{"compound": "SnSi11", "space_group": "Cm, no. 8", "system": "+3% equibiaxial strain in (001)", "method": "GFN1-xTB (tight binding)", "mean atomic volume [Å^3/atom]": 23.4}
{"compound": "InCuI4", "space_group": "R-3m, no. 166", "method": "PBE+rVV10L", "average DOS within approximately ±0.4 eV of the Fermi level [states/eV per atom]": 0.770}
{"compound": "MoFe6Sr4O16", "space_group": "Fmm2, no. 42", "method": "r²SCAN", "largest on-site spin moment [μ_B]": 3.960}
{"compound": "HfSSe", "system": "sheet", "method": "rev-vdW-DF2", "calculated band-gap energy [eV]": 0.83}
{"compound": "NbV2N3", "space_group": "P-6, no. 174", "method": "r²SCAN", "calculated band-gap energy [eV]": 0.00}
{"compound": "Zr2HfSiO8", "space_group": "Amm2, no. 38", "method": "r²SCAN", "mean atomic volume [Å^3/atom]": 10.8}
{"compound": "WTiCN", "space_group": "R3m, no. 160", "method": "PET-OMat-S (machine-learned potential)", "G_VRH [GPa]": 134.7, "Young's modulus (Voigt–Reuss–Hill average) [GPa]": 350.2, "single-crystal elastic constant C11 [GPa]": 473.5, "single-crystal elastic constant C12 [GPa]": 197.3, "single-crystal elastic constant C13 [GPa]": 204.1, "single-crystal elastic constant C33 [GPa]": 470.3}
{"compound": "sodium pertechnetate", "space_group": "I4_1/a, no. 88", "system": "at p = 3 GPa", "method": "r²SCAN", "electron effective mass [m₀]": 2.59}
{"compound": "InGaAl8As10", "space_group": "Cm", "system": "-2% biaxial strain in the (100) plane", "method": "GGA-PBE", "longest center-to-vertex distance in the As coordination polyhedron [angstrom]": 2.632, "εzz (z normal to the (100) plane) [%]": 1.269}
{"compound": "iridium oxide", "space_group": "P4_2/mnm, no. 136", "method": "LDA", "remark": "without LO-TO splitting", "highest optical phonon frequency at Γ [1/cm]": 794, "observed": "highest zone-centre phonon 752 cm⁻¹ (rutile, A1g, highest of Raman-active modes only, Raman scattering)"}
{"compound": "silver indium selenide", "space_group": "R-3m, no. 166", "system": "under uniaxial strain of +2.4% in the [1-100] direction, other dimensions fixed", "method": "GGA-PBEsol", "mean distance to the closest neighbouring atom [angstrom]": 2.796, "minimum distance from In to its nearest neighbors [angstrom]": 2.807, "longest center-to-vertex distance in the In coordination polyhedron [angstrom]": 2.822}
{"compound": "Ge7Si5", "space_group": "Cm", "method": "r2SCAN+rVV10", "calculated direct gap Eg,dir [eV]": 0.591}
{"compound": "Al2MgCGe", "space_group": "P3m1, no. 156", "system": "at p = 1.5 GPa", "method": "GGA-PBEsol", "mean atomic volume [Å^3/atom]": 15.1}
{"compound": "ScYSi2O7", "space_group": "C2, no. 5", "system": "+2% equibiaxial strain in (001)", "method": "GGA-PBEsol", "calculated direct gap Eg,dir [eV]": 4.546}
{"compound": "alpha-lithium nitride", "system": "+2% equibiaxial strain in (0001)", "method": "GGA-PBE", "calculated band-gap energy [eV]": 1.01, "observed": "unstrained Li3N (P6/mmm): band gap 2.2 eV (300 K)"}
{"compound": "Al2Ga3P4As", "space_group": "Cm, no. 8", "system": "+1% [001] uniaxial strain", "method": "GGA-PBEsol", "mean atomic volume [Å^3/atom]": 20.9}
{"compound": "Al3BiLa2O9", "space_group": "Cmmm, no. 65", "method": "GGA-PBEsol", "remark": "doubtful: it includes the strain energy of another functional's geometry", "E_form [eV per atom]": -2.94}
{"compound": "tungsten disulfide", "space_group": "P6_3/mmc, no. 194", "system": "-0.75% [1-100] uniaxial strain", "method": "PBE+D3(BJ)", "frequency of the lowest Γ-point optical mode (negative values denote imaginary frequencies) [1/cm]": 30.11, "average high-frequency dielectric constant": 11.59, "direction-averaged n(0)": 3.404, "observed": "unstrained WS2 (3R, R3m): electronic permittivity 6.8 (along c, 77 K, derived from reflectance at 0.83 um, liquid-nitrogen temperature); unstrained WS2 (layered, uniaxial, P63/mmc): refractive index 2.44 (at 1550 nm, along c, spectroscopic ellipsometry)"}
{"compound": "GaInY2O6", "space_group": "P-6m2, no. 187", "system": "-1% [1-100] uniaxial strain", "method": "HSE06@PBE", "calculated band-gap energy [eV]": 3.80}
{"compound": "Al2GaYN4", "space_group": "C2/m, no. 12", "method": "LDA", "electron effective mass [m₀]": 0.43}
{"compound": "InAl5N6", "space_group": "P-3m1, no. 164", "system": "sheared by +3.6% between the [1-100] and [0001] axes", "method": "r2SCANh", "calculated band-gap energy [eV]": 4.37}
{"compound": "disilicon dinitride oxide", "space_group": "Cmc2_1, no. 36", "system": "-2% equibiaxial strain in (010)", "method": "GGA-PBEsol", "calculated direct gap Eg,dir [eV]": 5.278}
{"compound": "tantalum arsenide", "space_group": "P-6m2, no. 187", "method": "optB88-vdW", "single-crystal elastic constant C13 [GPa]": 134.3, "single-crystal elastic constant C33 [GPa]": 341.0, "single-crystal elastic constant C44 [GPa]": 172.6, "ν_VRH": 0.244, "vL (polycrystal) [km/s]": 5.053, "transverse wave speed cT in a polycrystalline solid [km/s]": 2.939}
{"compound": "Au2IBr", "space_group": "I4_1md, no. 109", "method": "r2SCAN+D3(BJ)-ATM", "calculated direct gap Eg,dir [eV]": 2.445}